DFT results

Calculations on the (10-10) surface of GaAl5N6 (P31m) (14.1 Å film) with PET-MAD-S 1.6 (machine-learned potential) yield a surface energy of 2.46 J/m².

Calculations on a neutral Th vacancy in ThTe2I2 (C2/m) (30-atom cell, from the pure elements) with r2SCAN+D3(BJ) yield a formation energy of 7.00 eV.

Calculations on the (001) facet of monoclinic TiGe2O6 (C2) (5.9 Å thick layer) with PBE yield an electron affinity of 5.00 eV.

Calculations on a neutral missing Mo atom (VMo) in trigonal MoHfSe3Te (P3m1) (24-atom supercell) with rev-vdW-DF2 (remark: doubtful) yield a density of states within about 0.4 eV of the Fermi level of 0.776 states/eV per atom.

Calculations on the (100) surface of YCuAsP (P4/nmm) (3.8 Å film) with PET-OMAD-S (machine-learned potential) yield a surface energy of 1.24 J/m².

With PBEsol, we obtain for a (110)-oriented film of NiPd (t_film ≈ 9 Å, surface ∥ parent {100}_cubic, outermost Pd → Cu) a net magnetic moment of 0.41 μB per atom.

With PBEsol, we obtain for a (010)-oriented film of CaSrH4 (film thickness ~14 Å, plane indexed on the ordered lattice) an electron affinity of 1.10 eV.

Experiment gives GaZr2 (I4/mcm) a = 6.708, c = 5.437 Å (diffraction). With r2SCAN, we obtain for tetragonal GaZr2 (I4/mcm) a lattice constant a of 6.703 Å and a lattice constant c of 5.439 Å.

With PBE, we obtain for the (11-20) surface of FePd (P-6m2) (6.8 Å film) a density of states within about 0.2 eV of the Fermi level of 0.933 states/eV per atom, a spin polarisation near the Fermi level of -62.33 % and a largest spin moment on one atom of 3.086 μB.

With PBEsol, we obtain for Ga substituting for Ni in NiO (R-3m) (1 in 14) (remark: doubtful: it includes the strain energy of another functional's geometry) a substitution energy of -1.42 eV.

With PW91, we obtain for the (100) facet of orthorhombic SnCu2Ag (Pmmn) (6.6 Å thick layer) (remark: doubtful: it includes the strain energy of another functional's geometry) a surface energy of 0.83 J/m².

Calculations on substitutional Cl on the S site (ClS) (site 3 of 3) in trigonal Mo3WS3Se5 (P3m1) (sublattice concentration 1/9) with LDA (remark: doubtful: it includes the strain energy of another functional's geometry) yield a substitution energy of 1.09 eV.